First-principles data

crystal & symmetry & system & functional & result & experimental value \\
\hline
wolframite-type NiWO$_{4}$ & - & uniaxial [010] strain of +4.5%, laterally clamped & HSE06 & maximum atom-resolved spin moment 1.758 μB; elastic strain energy 15.32 meV atom⁻¹; σ (uniaxial, tension positive) 9.917 GPa & NiWO4 (P2/c): ordered moment 2.25 μB (for Ni, by neutron diffraction, on a single crystal) \\
ordered TiSi$_{1.25}$Ge$_{0.75}$ & Cm, #8 & - & optB88-vdW & average DOS within approximately ±0.4 eV of the Fermi level 0.322 states/eV per atom & - \\